Simulation summary

* elpasolite cesium sodium iron chloride, at the r2SCAN+U+rVV10 geometry: hybrid DFT (HSE06) calculated energy band gap 3.11 eV; vs lab value: band gap = 2.48 eV (cubic ordered double perovskite, single crystal, 90 K, optical absorption)